B7 Co5 Ni3 [No. 44]
functional: r²SCAN
maximum on-site magnetic moment: 0.96 μ_B
saturation magnetisation μ_0M_s: 0.00 T
modulus of the electron spin polarization P(EF): 0.0 %
energy advantage of parallel spin alignment over the best alternative arrangement: -9 meV per magnetic atom

B6 Ta2 Ti1 [No. 191]
functional: r²SCAN
computed energy band gap: 0.00 eV

elpasolite K2NaCrF6
functional: r²SCAN
bulk modulus: 52 GPa

calcite-type iron(III) borate [No. 167]
functional: HSE06
computed lowest direct bandgap: 3.69 eV

Tl2MnI4 [Cmmm]
functional: r2SCAN+U
remark: the magnetic order is undecided
maximum on-site magnetic moment: 4.66 μ_B
saturation magnetisation μ_0M_s: 0.00 T
energy advantage of parallel spin alignment over the best alternative arrangement: 0.0 meV per magnetic atom

B2 F7 K1 [No. 205]
functional: r²SCAN
density: 2.45 g cm⁻³
decomposition energy ΔEd (compound minus competing phases): 29 meV/atom
atomisation energy per atom: 5.06 eV/atom

magnesium metaborate [No. 2]
functional: r2SCAN+rVV10
V/N: 9.6 Å³/atom

TlCdZrF7 [Cmcm]
functional: r²SCAN
net spin moment: 0.00 μB per atom

O3 Rb1 Sb1 [No. 148]
functional: r2SCAN+rVV10
bulk modulus: 76 GPa

GdCrO3 [Imma]
functional: r2SCAN+U
computed lowest direct bandgap: 3.03 eV
lab value: GdCrO3 (Pnma): optical gap = 3.21 eV (from a Tauc plot for a direct gap, at an unstated temperature, by diffuse reflectance, on a powder)

Ir1 Mg1 O6 Sr2 [No. 87], transition: Néel
functional: r2SCAN fit to orders, Monte Carlo
T_N (fit to magnetic configurations): 99 K

Ni3Be2Bi [P4/nmm]
functional: r2SCAN+rVV10
net spin moment: 0.00 μB per atom